crystal	symmetry	case	functional	remark	result	experiment
Mg2HfO4	#12	-	HSE06	-	calculated minimum direct band gap 5.549 eV; directional harmonic mean hole mass ⟨1/mh*⟩⁻¹ 0.897 m0; median of the optical transition energies 11.56 eV	-
Lu6MnAs2	#189	-	PBEsol+DMFT	-	calculated energy gap 0.0 eV	-
Sb4As2SeS2	#1	Cm ordering	PBEsol	-	relative energy E_rel (reference: C2/m ordering) -4.890 meV/atom	-
K2MnBr4	#139	-	TASK	not the ground state; doubtful	electron effective mass m* 1.33 m0	-
BaBi2S6	#162	-	HISS	-	calculated minimum direct band gap 1.195 eV	-
HfMnRhCu	#111	-	PET-OMat-S (machine-learned potential)	-	V/N 16 A^3/atom	-
Mg2SiO4 (magnesium orthosilicate)	#164	biaxially strained by -0.8% in the (0001) plane	PET-MAD-S 1.6 (machine-learned potential)	-	strain energy 1.062 meV/atom; average in-plane stress (tensile positive) -2.059 GPa	-
Mg4SiGe3P2As6	#1	ε_[001] = +1.5%, uniaxial	PET-OMat-S (machine-learned potential)	-	V/N 25 A^3/atom	-
wurtzite ZnTe	P63mc	-1.6% biaxial strain in the (10-10) plane	CHGNet 0.3.0 (machine-learned potential)	-	V/N 29 A^3/atom	unstrained ZnTe (P63mc): volume 27.59 Å³/atom (diffraction)
La2Ru2CPb2	C2/m	at 2 GPa	HSE06	-	N(E) within ~0.2 eV of EF 0.393 states/eV per atom	-
MoP2	Cmc21	-1.5% uniaxial strain along [100]	r2SCAN	-	N(E) within ~0.2 eV of EF 0.148 states/eV per atom; strain energy 2.967 meV/atom; uniaxial stress (tension positive) -4.353 GPa	-
SnSi4O9	#5	at a pressure of 1.5 GPa	GW (G₀W₀@r²SCAN)	-	calculated energy gap 5.4 eV	-
Lu3PBi2	#164	under biaxial strain of -2.25% in the (0001) plane, other dimensions fixed	r2SCAN	-	average nearest-neighbor distance 2.898 Å; shortest bond length from P to its first coordination sphere 2.784 Å; longest P bond length in the first coordination shell 2.784 Å	-
C40 chromium disilicide	-	ε_[0001] = -0.5%, uniaxial	SevenNet-l3i5 (machine-learned potential)	-	V/N 12 A^3/atom	unstrained CrSi2 (P6422): volume 12.02 Å³/atom (diffraction)
WMnFeZn	#216	-	PBEsol	-	bulk modulus 258 GPa	-
TaPtSi	#189	-	r2SCAN	-	ΔEf -0.7 eV/atom	-